DFT results

r2SCAN+D4 predicts that FrLi3Al8Sb4Te8 (space group P1) has a volume of 30.7 Å³ per atom.

r2SCAN+rVV10 predicts that Na6Ba2SrTe6 (space group Pnma) has a density of 4.06 g/cm³, an energy above competing phases of 144 meV/atom and a cohesive energy of 3.24 eV/atom.

r²SCAN predicts that LiLaNi intermetallic (space group P-62m) has an energy of formation of -0.10 eV per atom.

r²SCAN predicts that a (0001)-oriented surface of ThNiCu2 intermetallic (space group R-3m) (NM calculation) has a surface energy of 1.37 J/m².

GGA-PBEsol predicts that Zn3Ge5Re4O6N10 (space group R3m) has a shear modulus of 119 GPa and a Young's modulus of 306 GPa.

r²SCAN predicts that Mg7V8O15 (magnesium vanadium oxide) (space group Immm) has a volume of 9.6 Å³ per atom.

r2SCAN+D4 gives BiOF (space group Pbcm) a computed band gap of 3.73 eV. Experimentally, BiOF (P4/nmm) has a band gap of 3.4 eV.

the study of adsorption in HSE06 (starting from r2SCAN's structures) predicts that the Ba4CrGeS8 (010) surface (space group Pmc21) (slab: large) has an adsorption energy of H by HSE06 of 0.28 eV.

r²SCAN predicts that K2PaTaO6 (potassium protactinium tantalum oxide) (space group Fm-3m) has a shear modulus of 87 GPa and a Young's modulus of 224 GPa.

r²SCAN gives L12 Fe3Pt (space group Pm-3m) an energy of formation of -0.15 eV per atom.

r²SCAN predicts that KNaCaLu4O8 (space group P21/m) has a net moment of 0.00 μB per atom.

r²SCAN predicts that RbBaZrNbO6 (space group R-3m) has an electronic permittivity by r2SCAN of 4.89.

r²SCAN gives a (112)-oriented surface of TaPtSi (tantalum platinum silicide) (space group Pnma) a work function of 4.81 eV.

r2SCAN+rVV10 gives Rh2SnTe (rhodium tin telluride) (space group P21) a shear modulus of 31 GPa and a Young's modulus of 87 GPa.

r2SCAN+rVV10 gives Ta2NiTeSe4 (space group Cmcm) an exfoliation energy of 20.2 meV/Å².

a learned potential, on a structure that the potential relaxed and DFT didn't predicts that Sn3O4 (space group C2/c) has a volume by a learned potential, on a structure that it relaxed and DFT didn't of 16.08 Å³ per atom, a formation energy by a learned potential, on a structure that it relaxed and DFT didn't of -1.659 eV per atom and an energy above rivals by a learned potential, on a structure that it relaxed and DFT didn't of 56 meV per atom.

r²SCAN gives a (11-2)-oriented surface of CaLa2PdO6 (calcium lanthanum palladium oxide) (space group P21/c) an ionization potential of 5.40 eV.

r2SCAN+rVV10 gives Sc2Te3 (scandium telluride) (space group C2/m) a volume of 29.8 Å³ per atom. As measured, Sc2Te3 (Fddd) has a volume of 29.41 Å³/atom (298 K, diffraction).

r²SCAN predicts that K2NaSr2GaAs2Te2 (space group Ibam) has a net moment of 0.00 μB per atom.

r2SCAN+rVV10 gives Rb5Ti24Cl29 (rubidium titanium chloride) (space group C2/m) a mean surface energy of the equilibrium shape of 0.26 J/m², a share of the equilibrium shape on its main form of face of 75 %, a flatness of the equilibrium shape of 5.7, an elongation of the equilibrium shape of 1.11 and a formation energy of a 5 nm particle of -1.492 eV per atom.

HSE gives wurtzite BeTe (space group P63mc) an energy of formation of -0.49 eV per atom.

r²SCAN predicts that Fe3GaC (iron gallium carbide) (space group R-3m) has a density of 7.34 g/cm³, an energy above competing phases of 134 meV/atom, a cohesive energy of 4.86 eV/atom and a states at Fermi level of 0.45 per eV per atom.

r²SCAN predicts that a (130)-oriented surface of Zr3GaN (zirconium gallium nitride) (space group Cmcm) (remark: on (130), with the saddle 0.58 eV below the gas) has a barrier to splitting gaseous H2O in r2SCAN of 0.00 eV.

r2SCAN+U, scaled to measurement predicts that Mg27Te17Se6S4 (space group F-43m) has an energy of Mn²⁺'s emission from r2SCAN+U of 2.67 eV.